First-principles data

[PBE+D3(BJ)] wurtzite aluminum phosphide (P63mc, no. 186): volume per atom = 20.3 Å3/atom
[LDA] GaAlY6N8 (C2/m, no. 12), on the lattice of Y6ScGaN8: harmonic mean of the directional hole effective masses = 0.466 m0
[PBEsol] Ni6FePt (Fm-3m, no. 225): volume per atom = 11.2 Å3/atom
[PBE+D3(BJ)] Ca2NF (calcium nitride fluoride) (P-3m1, no. 164): me* = 0.38 m0
[PBEsol] Cu5Co (P4/mmm, no. 123): net spin moment = 0.27 Bohr magnetons per atom
[r2SCAN] IrO2 (P42/mnm), +2% biaxial strain in the (110) plane, other dimensions held: electronic DOS in a window of about ±0.2 eV centered on the Fermi energy = 0.522 states/eV per atom, strain energy Es = 19.95 meV per atom, mean in-plane stress σ∥ (positive = tensile) = 14.45 GPa
[PET-MAD-S 1.6 (machine-learned potential)] NaCl-type rubidium bromide, at 2 GPa: volume per atom = 37.1 Å3/atom [experimental value: RbBr (Fm-3m) at ambient pressure: volume 40.65 Å³/atom (diffraction)]
[r2SCAN] Pd6HfGe3Si3 (P-6m2, no. 187): electronic DOS in a window of about ±0.4 eV centered on the Fermi energy = 0.429 states/eV per atom
[PBEsol] ordered Si0.5Ge0.5 (I-4m2, no. 119), +1% uniaxial strain along [110]: lattice constant a = 3.939 Å, lattice parameter c = 16.55 Å, theoretical density = 3.908 g/cm3, average distance from each atom to its closest neighbor = 2.394 Å, shortest center-to-vertex distance in the Si coordination polyhedron = 2.374 Å, longest Si–X distance (X = first-shell neighbor) = 2.403 Å
[PBEsol] ordered Sn0.4Si0.6C (R3m, no. 160): computed bandgap energy = 0.71 eV
[r2SCAN] SrAu5 (P6/mmm) (remark: doubtful): lattice parameter c = 4.609 Å [experimental value: a = 5.627, c = 4.616 Å (diffraction)]
[AM05] Pt3PdGeSi3 (Pm), +1% biaxial strain in the (010) plane, other dimensions held: electronic DOS in a window of about ±0.2 eV centered on the Fermi energy = 0.248 states/eV per atom, strain energy Es = 3.551 meV per atom, mean in-plane stress σ∥ (positive = tensile) = 3.838 GPa